Calculated properties

At the GGA-PBE level, half-Heusler CoZrSb shows a mean atomic volume of 18.9 Å3/atom.

As measured, Al (Fm-3m) has a volume of 16.60 Å³/atom (diffraction). According to PBE+D3(BJ), fcc aluminum has a mean atomic volume of 15.7 Å3/atom.

At the PET-OMat-S (machine-learned potential) level, MoTi (Cmme, no. 67) shows a mean atomic volume of 16.3 Å3/atom.

In the lab, FeNi (P4/mmm) shows a volume of 11.49 Å³/atom (diffraction). According to GGA-PBEsol, FeNi (R-3m, no. 166) has a mean atomic volume of 10.7 Å3/atom.

At the rigid-ion Morse (force field) level, SnSi3O8 (P2, no. 3) (remark: doubtful: it relaxed to a cell whose proportions differ from the given one's by over 8%) shows a mean atomic volume of 9.6 Å3/atom.

At the PET-OMAD-S (machine-learned potential) level, NbTa5N3 (Cm, no. 8) shows a mean atomic volume of 13.1 Å3/atom.

In experiments on Sr2CuWO6 (I4/m), the volume is 12.40 Å³/atom (diffraction). At the SevenNet-0 (machine-learned potential) level, double perovskite strontium copper tungstate shows a mean atomic volume of 13.0 Å3/atom.

At the GGA-PBE level, BiClF2 (P4/mmm, no. 123) shows a mean atomic volume of 28.8 Å3/atom.

According to r2SCAN+D3(BJ), In2TeSe (C2/m, no. 12) has a mean atomic volume of 29.9 Å3/atom.

According to r2SCAN+D3(BJ)-ATM, ScSbTe3 (P2/m, no. 10) has a mean atomic volume of 31.7 Å3/atom.

In the lab, BeF2 (P3121) shows a volume of 11.21 Å³/atom (100 K, diffraction). At the r²SCAN level, alpha-quartz BeF2 (P3121) shows a mean atomic volume of 10.8 Å3/atom.

According to rigid-ion Morse (force field), TiZrSrBaO6 (Pmm2, no. 25) (remark: doubtful) has a mean atomic volume of 13.5 Å3/atom.